{"compound": "TiThGeO₆", "space_group": "Cm, No. 8", "method": "GGA-PBEsol", "formation energy [eV/atom]": -2.91}
{"compound": "UCuBa₂O₆", "space_group": "I4/m, No. 87", "method": "r²SCAN", "density [g/cm³]": 7.51, "energy above competing phases [meV/atom]": 18, "cohesive energy [eV/atom]": 5.88}
{"compound": "ZnTl₂Br₄", "space_group": "P4₂/mcm, No. 132", "method": "r²SCAN", "calculated least direct gap [eV]": 3.68}
{"compound": "Ti₃Be₃N₅", "space_group": "R3m, No. 160", "method": "r²SCAN", "density [g/cm³]": 4.37, "energy above competing phases [meV/atom]": 69, "cohesive energy [eV/atom]": 6.04, "states at Fermi level [per eV per atom]": 0.26}
{"compound": "TaCoB", "space_group": "Pnma", "system": "no spin", "method": "r²SCAN", "volume [Å³/atom]": 10.7}
{"compound": "AlRhGd", "space_group": "Pnma, No. 62", "method": "r²SCAN", "formation energy [eV/atom]": -0.90}
{"compound": "BiAgP₂Se₆", "space_group": "R3, No. 146", "method": "HSE", "calculated least direct gap [eV]": 2.29, "experiment": "BiAgP2Se6 (R-3): smallest direct gap = 1.67 eV (at 20 K, by thermoreflectance, on a thin flake)"}
{"compound": "manganese(II) fluoride", "space_group": "Fd3̄m, No. 227", "method": "GGA-PBE", "density [g/cm³]": 1.60, "energy above competing phases [meV/atom]": 103, "cohesive energy [eV/atom]": 4.30, "experiment": "MnF2 (P42/mnm): density = 3.891 g/cm³ (298 K), cohesive energy = 4.44 eV per atom (heats of formation)"}
{"compound": "Cd₂GeSe₄", "space_group": "I4̄2m, No. 121", "method": "r²SCAN+rVV10", "formation energy [eV/atom]": -0.54}
{"compound": "Cu₅LiSi₂", "space_group": "Pmm2, No. 25", "method": "r²SCAN", "net magnetic moment [μB/atom]": 0.00}
{"compound": "AlPt₂PaSi", "space_group": "P4/nmm, No. 129", "method": "r²SCAN", "formation energy [eV/atom]": -1.06}
{"compound": "NiPdSi", "space_group": "Pnma", "method": "r²SCAN", "shear modulus [GPa]": 65, "Young's modulus [GPa]": 177}
{"compound": "Cs2LiRhCl6", "space_group": "Fm-3m", "method": "r²SCAN+rVV10", "volume [Å³/atom]": 25.0}
{"compound": "GaNiV", "space_group": "F4̄3m, No. 216", "method": "r²SCAN", "formation energy [eV/atom]": -0.25}
{"compound": "Mg₃PCl₃", "space_group": "Pm3̄m, No. 221", "method": "r²SCAN", "net magnetic moment [μB/atom]": 0.00}
{"compound": "TaBiK₂O₆", "space_group": "R3̄m, No. 166", "method": "HSE", "calculated band gap [eV]": 1.12}